Simulation summary

CuNbO3 [R-3c] was studied in PET-OMat-S (machine-learned potential), where its V/N equals 11.4 Å³ per atom. Experimentally, CuNbO3 (C2/m) has a volume of 13.54 Å³/atom (diffraction).

Within DFT (PBEsol), PdNiGe2 [P21/m] (+1% equibiaxial strain in (001)) is found to have a maximum first-shell bond length around nickel of 2.913 angstrom and a (001) out-of-plane strain of -1.212 %.

Within DFT (r2SCAN), Y2ScTiO6 [I4/m] is found to have a magnetic moment of 0.09 Bohr magnetons per atom.

AsSbSe2Te [R3m] was studied in DFT-LDA, where its formation energy equals -0.10 eV/atom.

Within HSE06@PBE, lutetium orthoaluminate [C2/m] (P = 6 GPa) is found to have a calculated E_g (direct) of 6.198 eV.

TiMo3S8 [P-6m2] was studied in GFN1-xTB (tight binding) (remark: doubtful: it relaxed to a cell whose proportions differ from the given one's by over 8%), where its V/N equals 17.8 Å³ per atom.

Within PET-OMAD-S (machine-learned potential), SnHgSTe [Pmm2] is found to have a bulk modulus of 32 GPa.

Within DFT (PBE), ScGa2AlN4 [P3m1] (P = 16 GPa) is found to have a V/N of 11.2 Å³ per atom.

Within optB88-vdW, Mo2Nb2S7Se [P3m1] (remark: doubtful: it includes the strain energy of another functional's geometry) is found to have a formation energy of -1.07 eV/atom.

Within DFT (PBEsol), delta-tungsten mononitride [P-6m2] (remark: doubtful: the k-mesh, or the interpolation on it, may be too coarse) is found to have a mean density of states in a window of roughly ±0.2 eV centred on E_F of 0.496 states/eV per atom.

gadolinium scandium oxide [Pmm2] was studied in DFT (PBE), where its cell parameter a equals 3.476 angstrom, its lattice constant b equals 3.879 angstrom, its cell length c equals 5.375 angstrom, its D_calc equals 5.733 g/cc and its average nearest-neighbour interatomic distance equals 2.163 angstrom. In experiments on GdScO3 (perovskite, Pnma), the density is 6.638 g/cm³ (from unit-cell volume).

A nanosheet of ZrSSe was studied in DFT (PBE), where its calculated E_g (direct) equals 1.271 eV.